Simulation summary

Crystal  Symmetry  System  Theory  Volume [Å³ per atom]  expt.
AlB2-type hafnium diboride  -  -  SCAN  9.7  volume = 9.90 Å³/atom (diffraction)
ordered GaP0.5Sb0.5  P3m1, trigonal  -  PET-OMat-S (machine-learned potential)  25.4  -
KLaTi2O6  P4/mmm, tetragonal  -1.2% (001) biaxial strain  PBEsol  11.6  -
germanium telluride (GeTe)  F-43m, cubic  -  rev-vdW-DF2  37.6  GeTe (Fm-3m): volume = 27.16 Å³/atom (diffraction)
YBa2Cu3O7  Pmmm, orthorhombic  -  SevenNet-0 (machine-learned potential)  13.7  volume = 13.30 Å³/atom (diffraction)
GeSi2  P-3m1, trigonal  -2% (0001) biaxial strain  SevenNet-0 (machine-learned potential)  20.8  -
dhcp silver  -  -  GFN1-xTB (tight binding)  18.9  volume = 18.04 Å³/atom (diffraction)
Ta3WSi8  C2, monoclinic  -  r2SCAN  14.6  -
ordered Ge0.5Si0.5O2  F-43m, cubic  -  PBE  19.2  -
Ga5BiAl2O12  R3, rhombohedral  -  PBEsol  10.1  -
Pb5GeSi2  Cm, monoclinic  -  r2SCAN  33.2  -
YBiTe3  R3m, rhombohedral  +1.6% (0001) biaxial strain  PBE+D3(BJ)  33.8  -